DFT results

* LuScTa₂O₈ (P2, monoclinic), -3% uniaxial strain along [001]: DFT-PBEsol energy difference ΔE with respect to the unstrained lattice 7.238 meV/atom, uniaxial stress (tension positive) -6.284 GPa
* cubic perovskite CsPbI₃: DFT-PBE volume per atom 52.8 A^3/atom [expt.: CsPbI3 (Pnma): volume = 47.46 Å³/atom (295 K, diffraction)]
* LiMg₂Mn₃O₈ (R3m, rhombohedral), -2.4% biaxial strain in the (0001) plane: CHGNet 0.3.0 (machine-learned potential) energy difference ΔE with respect to the unstrained lattice 6.760 meV/atom, half-trace of the in-plane stress tensor (compression negative) -4.528 GPa
* TiMo₃CN₃ (P3m1, trigonal), +2.25% shear strain between [1-100] and [0001]: DFT-PBEsol density of states within about 0.2 eV of the Fermi energy 0.310 states/eV per atom, energy difference ΔE with respect to the unstrained lattice 3.877 meV/atom, σ_shear 5.574 GPa
* Li₅CoO₄ (Aea2, orthorhombic): PBE+U magnetic moment per atom 0.40 Bohr magnetons per atom
* GeSi₁₁ (Cm, monoclinic): DFT-PBE lattice parameter a 12.87 Å, b-axis lattice constant 3.882 Å, lattice parameter c 10.98 Å, density 2.554 g/cm³, average nearest-neighbour interatomic distance 2.369 Å, β angle of the conventional unit cell 115.2 deg
* MnZnSe₂ (P3m1, trigonal), -2.4% biaxial strain in the (11-20) plane, other dimensions held: DFT-PBEsol average nearest-neighbour interatomic distance 2.420 Å, shortest Se–X distance (X in the first shell) 2.403 Å, longest Se–X distance (X = first-shell neighbor) 2.464 Å
* NaCl-type SnSe: DFT-PBEsol volume per atom 26.3 A^3/atom [expt.: volume = 27.27 Å³/atom (diffraction)]
* half-Heusler LiZnP: DFT-PBE volume per atom 15.8 A^3/atom [expt.: volume = 16.08 Å³/atom (diffraction)]
* zinc-blende GaN: PBEsol+D3(BJ) compression modulus 197 GPa [expt.: GaN (wurtzite, P63mc): bulk modulus = 195 GPa]
* AgSbSeTe (P3m1, trigonal), +2% biaxial strain in the (0001) plane: DFT-PBE (remark: doubtful: the gap is so narrow that the bands may be crossed or inverted) calculated band-gap energy 0.07 eV
* Li2AuGa (F-43m), at 5 GPa: DFT-PBEsol volume per atom 13.8 A^3/atom [expt.: Li2AuGa (F-43m) at ambient pressure: volume = 14.81 Å³/atom (diffraction)]
* SnReS₄ (P3m1, trigonal): DFT-PBEsol density of states within about 0.2 eV of the Fermi energy 0.424 states/eV per atom, spin polarization near the Fermi level 73.11 %, highest spin magnetic moment among all atomic sites 0.638 Bohr magnetons
* TiAl₄ (R-3m, rhombohedral): DFT-PBE density 3.098 g/cm³, average nearest-neighbour interatomic distance 2.796 Å, lattice parameter a 2.932 Å, lattice parameter c 33.65 Å, average nearest-neighbor distance at the 6-coordinate Ti site 2.801 Å
* Li₂ZrN₂ (P-3m1, trigonal): HSE06@PBE calculated minimum direct energy gap 3.677 eV
* AlB₅N₃P₃ (P3m1, trigonal): rev-vdW-DF2 volume per atom 11.0 A^3/atom
* SrGa₂ (P6/mmm, hexagonal): DFT-PBEsol density 5.017 g/cm³, average nearest-neighbour interatomic distance 2.791 Å, lattice parameter a 4.291 Å, lattice parameter c 4.712 Å, average nearest-neighbor distance at the 12-coordinate Sr site 3.419 Å [expt.: a = 4.344, c = 4.732 Å (AlB2 type)]
* BiTlCo2O6 (P4mm): PBE+U highest spin magnetic moment among all atomic sites 2.890 Bohr magnetons
* Cu2Sb-type Mn₂Sb: WC (remark: not the ground state) calculated band-gap energy 0.00 eV
* Ga2CS (R3m), +2% uniaxial strain along [0001]: PET-OMat-S (machine-learned potential) (remark: without LO-TO splitting) highest phonon wavenumber at q = 0 (without LO–TO splitting) 573 cm⁻¹
* CrOBr, two-dimensional crystal, -1.5% biaxial strain in its plane: DFT-PBEsol ionization potential (IP) 4.99 eV
* bcc Ta: DFT-PBE volume per atom 18.2 A^3/atom [expt.: volume = 18.01 Å³/atom (diffraction)]
* CuAl₃ (P4/mmm, tetragonal): DFT-PBE density 3.978 g/cm³, average nearest-neighbour interatomic distance 2.670 Å, lattice parameter a 2.798 Å, lattice parameter c 7.702 Å, average nearest-neighbor distance at the 12-coordinate Cu site 2.684 Å
* AuAlSSe (Cc), on the lattice of AgAlSSe: SCAN calculated band-gap energy 1.79 eV
* GaAlPSb (R3m): PBE+D3 enthalpy of formation -0.27 eV/atom
* TaWCP (P3m1, trigonal): PET-OMAD-S (machine-learned potential) volume per atom 15.8 A^3/atom
* Mg₂ZnO₃ (P3m1, trigonal), +1.6% biaxial strain in the (0001) plane, other dimensions held: DFT (LDA) average nearest-neighbour interatomic distance 1.975 Å, shortest O–X distance (X in the first shell) 1.966 Å, longest O–X distance (X = first-shell neighbor) 1.993 Å
* MnCu₂Nb₂O₈ (C2/c, monoclinic): PBE+U enthalpy of formation -2.22 eV/atom
* Ga₂Al₂N₃As (P3m1, trigonal): PET-OMat-S (machine-learned potential) volume per atom 13.5 A^3/atom
* hexagonal InGaO₃: DFT (LDA) (remark: without LO-TO splitting) highest phonon wavenumber at q = 0 (without LO–TO splitting) 673 cm⁻¹
* La₂Au₂MgSn (P3m1, trigonal), on the lattice of Y2Au2MgSn: DFT-r2SCAN calculated band-gap energy 0.00 eV
* Mo (P6₃/mmc, hexagonal): DFT (LDA) density of states within about 0.2 eV of the Fermi energy 1.315 states/eV per atom, ⟨vF⟩ 5.227 10⁵ m/s, E − E_bcc 449.9 meV/atom